DFT results

With r2SCAN+rVV10, we obtain for orthorhombic TmTe5 [Cmcm] (remark: 4f moments left out) a net magnetic moment μ of 0.00 Bohr magnetons per atom. Calculations on indium monoantimonide-I with DFT (PBEsol) yield a ρ of 5.67 g/cm³, a decomposition energy (negative if stable) of -69 meV per atom and a DOS(EF) of 0.00 per eV per atom. Experimentally, InSb (F-43m) has a density of 5.775 g/cm³ (cubic, 300 K). Calculations on a (201)-oriented surface of tetragonal Pr2ScSi2 [P4/mbm] with r2SCAN meta-GGA yield a surface energy of 1.21 J m-2. With r2SCAN meta-GGA, we obtain for a (011)-oriented surface of triclinic Bi3Nb12ReO36 [P1] (remark: may be polar) a surface energy of 0.89 J m-2. Calculations on a (11-1)-oriented surface of monoclinic CuGe2P3 [Cc] with r2SCAN+rVV10 yield a surface energy of 1.07 J m-2. With r2SCAN meta-GGA, we obtain for a (311)-oriented surface of C15 ZrFe2 [Fd-3m] a work function of 3.86 eV. Calculations on cubic Sc11Ir4 [Fm-3m] with r2SCAN meta-GGA yield an average volume per atom of 19.8 Å³/atom. Measurements on it find a volume of 19.83 Å³/atom (diffraction). With r2SCAN meta-GGA, we obtain for orthorhombic LuNi [Pnma] a B0 of 96 GPa. Calculations on tetragonal Sc4AuGa3 [P4/mmm] with r2SCAN+rVV10 yield a net magnetic moment μ of 0.00 Bohr magnetons per atom. With r2SCAN meta-GGA, we obtain for monoclinic Gd24Ga7BO48 [Cm] a G of 61 GPa and an elastic modulus (E) of 160 GPa. With r2SCAN meta-GGA, we obtain for monoclinic Co2Al9 [P2_1/c] a G of 83 GPa and an elastic modulus (E) of 200 GPa. Calculations on tetragonal Ca16Al24Cr3O60(SeO4) [I-4] with r2SCAN meta-GGA yield a formation enthalpy of -3.09 eV atom⁻¹. Calculations on tetragonal cadmium oxyorthosilicate [P4/nmm] with r2SCAN meta-GGA yield a ρ of 6.35 g/cm³, a decomposition energy (negative if stable) of 1 meV per atom and an E_coh per atom of 4.34 eV atom⁻¹. With r2SCAN meta-GGA, we obtain for monoclinic NaCuSe2 [P2_1/c] a net magnetic moment μ of 0.00 Bohr magnetons per atom. With a hydrogen-like model (on r2SCAN's band mass), we obtain for In at an interstitial site (In_i) in zincblende gallium monoarsenide [F-43m] (remark: a hydrogen-like estimate) a donor level below the CBM (DD-RSH-CAM) of 0.01 eV. Calculations on antifluorite dirubidium sulfide [Fm-3m] with evGW0 yield a calculated band-gap energy of 4.15 eV. Calculations on hexagonal MgAu5 [P-62m] with r2SCAN meta-GGA yield an elongation of the Wulff shape of 1.02, a flatness of the crystal's equilibrium form of 1, a Wulff area fraction of the main facet family of 25 %, an area-averaged γ of the equilibrium crystal shape (ECS) of 0.95 J m-2, an E_f of a 5 nm nanoparticle of -0.129 eV atom⁻¹ and a sphericity Ψ of the equilibrium particle shape of 0.95. With r2SCAN meta-GGA, we obtain for rhombohedral Ba5OS4 [R-3m] a net magnetic moment μ of 0.00 Bohr magnetons per atom. Calculations on tetragonal Sc5SiTe4 [I4/m] with r2SCAN+rVV10 yield a ρ of 5.19 g/cm³, a decomposition energy (negative if stable) of 20 meV per atom, an E_coh per atom of 4.85 eV atom⁻¹ and a DOS(EF) of 0.43 per eV per atom. Calculations on tetragonal Ba4Zr3O10 [I4/mmm] with HSE06 hybrid DFT yield a calculated smallest direct band-gap energy Eg,dir of 4.89 eV. Calculations on cubic perovskite RbPaO3 with r2SCAN+rVV10 yield an average volume per atom of 16.7 Å³/atom. Calculations on vanadium on the Ga site in orthorhombic CdGaON [Pca2_1] with the study of a defect (r2SCAN, against HSE06's band edges) yield a mid-gap defect formation energy in the most favourable chemical-potential limit of -1.30 eV. Calculations on orthorhombic LaCuGa2 [Cmmm] with r2SCAN meta-GGA yield a formation enthalpy of -0.57 eV atom⁻¹. With the study of a defect (r2SCAN, against HSE06's band edges, with one trapped carrier's self-interaction removed), we obtain for In on the Ti site (In_Ti) in cubic Zn2Ti3O8 [P4_332] a mid-gap defect formation energy in the most favourable chemical-potential limit of 1.25 eV and a defect formation energy E_f (most stable site, EF at mid-gap, growth conditions favoring the defect) of 1.25 eV. With HSE06 hybrid DFT, we obtain for monoclinic CuHgInTe3 [Cm] a valence band complexity factor Nv*K* from HSE06 of 0.9, a smallest eigenvalue of the HSE06 hole effective mass tensor of 0.23 m_0, a HSE06 hole effective mass along the heaviest direction of 0.80 m_0, a minimum vertical separation between the two highest valence bands near the VBM (HSE06) of 0.02 eV, an assured Nv*K* for holes (HSE06) of 0.9 and an assured DOS mass md* for holes from HSE06 of 0.36 m_0. Calculations on tetragonal PdCd8In15Ge8As32 [I-4] with r2SCAN+rVV10 yield a largest atomic magnetic moment of 0.52 μ_B, a net magnetization of 0.00 T, a spin polarization ratio at the Fermi energy (absolute value) of 0.00 % and a FM stabilisation energy against the most favourable competing order of -42 meV per magnetic atom. With r2SCAN meta-GGA, we obtain for a (001)-oriented surface of tetragonal La4CoBi2 [I4/mmm] (remark: on (001), N next to La, H to Bi and La) a NH3 dissociation barrier relative to the adsorbed molecule at the r2SCAN level of 1.42 eV, a r²SCAN barrier height Eb for dissociative chemisorption of gaseous NH3 of 0.78 eV and a r2SCAN transition-state energy for NH3 dissociation of 0.782 eV. With DFT-LDA, we obtain for cubic TiTaRu2 [Fm-3m] (compare: mixture) a V_LDA of 14.50 Å³/atom and an E_form calculated within the LDA of -0.525 eV atom⁻¹. Calculations on the neutral Au vacancy (V_Au) in cubic LuAu2In [Fm-3m] (Au-rich chemical potentials) with r2SCAN meta-GGA yield a formation energy of 0.85 eV. With r2SCAN0, we obtain for pseudowollastonite-type strontium metagermanate [C2/c] a calculated band-gap energy of 6.49 eV. When it is measured, the band gap is 5.2 eV (optical transmission). Calculations on monoclinic Ag2In2GeSe6 [Cc] with HSE06 hybrid DFT yield a calculated smallest direct band-gap energy Eg,dir of 1.41 eV and a calculated Eg^SOC of 1.39 eV. In experiments on it, the optical gap is 1.55 eV (single crystal, 300 K). Calculations on rhombohedral KYS2 [R-3m] with HSE06 hybrid DFT yield a calculated smallest direct band-gap energy Eg,dir of 4.07 eV.